[vdW-DF-C09] NiSnF6 (space group No. 148), uniaxial strain ε = -2% along [0001] (remark: doubtful: it relaxed to a cell whose proportions differ from the given one's by over 8%): lowest q = 0 optical phonon frequency ν_opt (minus sign if imaginary) = 146.2 cm^-1
[GAM] CsK3S2 (space group No. 115): Debye characteristic temperature from elastic data = 165.9 K
[SevenNet-l3i5+D3(BJ) (machine-learned potential)] MgGeTeO6 (space group No. 149): stiffness matrix element C44 = 53.47 GPa, ν_VRH = 0.265, polycrystalline longitudinal sound velocity = 6.290 km s⁻¹, aggregate shear-wave velocity VS = 3.558 km s⁻¹, Debye characteristic temperature from elastic data = 529.6 K
[GGA-PBEsol] CsMgSbCl6 (space group P312): average volume per atom = 33.3 Å^3/atom
[GGA-PBEsol] CsRbCd2Bi2 (space group No. 99): heat of formation = -0.33 eV per atom
[r²SCAN] Ba2SrCaBi2Br2 (space group No. 160): heat of formation = -1.71 eV per atom
[vdW-DF3-opt2] B2NP (space group No. 115): average volume per atom = 8.6 Å^3/atom
[optB88-vdW] InGa3AsSb3 (space group No. 160) (remark: doubtful: it includes the strain energy of another functional's geometry): heat of formation = -0.13 eV per atom
[HSE] Li3NbTe4 (space group No. 215): calculated bandgap = 2.17 eV
[GGA-PBEsol] ZrCu2In (space group No. 47): average volume per atom = 16.4 Å^3/atom; vs experimental value: ZrCu2In (Fm-3m): volume = 16.15 Å³/atom (diffraction)
[rVV10] GeSnS3Se (space group Pm): average volume per atom = 22.8 Å^3/atom
[HISS+SOC] Pt6InGe (space group No. 123): average volume per atom = 15.3 Å^3/atom
[GGA-PBEsol] LiZnPO4 (space group No. 82): compression modulus = 67 GPa
[HSE] Ti2GaN (space group R-3m), at 20 GPa: average volume per atom = 11.6 Å^3/atom
[MACE-MPA-0 (machine-learned potential)] BaPtSi3 (space group No. 107): heat of formation = -0.60 eV per atom
[HSE] NaLiTa2S4 (space group P-3m1), -1.5% biaxial strain in the (0001) plane: lattice parameter a = 3.302 Å, lattice parameter c = 13.67 Å, D_calc = 6.688 g/cc, mean distance to the closest neighbouring atom = 2.518 Å, smallest first-neighbour distance of sodium = 2.781 Å, distance from sodium to the furthest atom in its first coordination sphere = 2.781 Å